According to G0W0 from r2SCAN, plus r2SCAN's shift by spin-orbit coupling, Ruddlesden–Popper Sr$_3$Ti$_2$O$_7$ (based on the r2SCAN crystal structure) has a calculated least direct gap of 3.97 eV.
At the HSE06 hybrid DFT level, Rb2KF6 [Amm2] shows a calculated least direct gap of 4.25 eV.
According to HSE06 hybrid DFT, Na4Al3Si3O12 [P-43n] has a calculated least direct gap of 1.09 eV.
At the GW (G0W0 from r2SCAN) level, MgTiN2 [R-3m] shows a calculated least direct gap of 2.31 eV.
At the G0W0 from r2SCAN, plus r2SCAN's shift by spin-orbit coupling level, kesterite CZGeS [I-4] (based on the r2SCAN crystal structure) shows a calculated least direct gap of 1.85 eV. In the lab, it shows a band gap of 1.85 eV (kesterite, direct).
According to G0W0 from PBE, tetragonal silver gallium disulfide (based on the r2SCAN crystal structure) has a calculated least direct gap of 2.32 eV. Experiment gives it a band gap of 2.56 eV.
At the GW (G0W0 from r2SCAN) level, rhombohedral copper scandium oxide shows a calculated least direct gap of 3.91 eV, a quasiparticle weight at valence top of 0.68, a quasiparticle weight at conduction bottom of 0.78, a calculated band gap with spin-orbit coupling of 3.82 eV and a calculated least direct gap with spin-orbit coupling of 3.89 eV. In the lab, CuScO2 (R-3m) shows an optical gap of 3.88 eV (3-layer polytype, powder, UV-vis absorption spectra).
According to GW (G0W0 from r2SCAN), stannite-type Cu$_2$HgGeS$_4$ has a calculated least direct gap of 0.87 eV, a calculated band gap with spin-orbit coupling of 0.84 eV and a calculated least direct gap with spin-orbit coupling of 0.84 eV. In experiments on Cu2HgGeS4 (high-temperature orthorhombic, Pmn21), the band gap is 1.6 eV.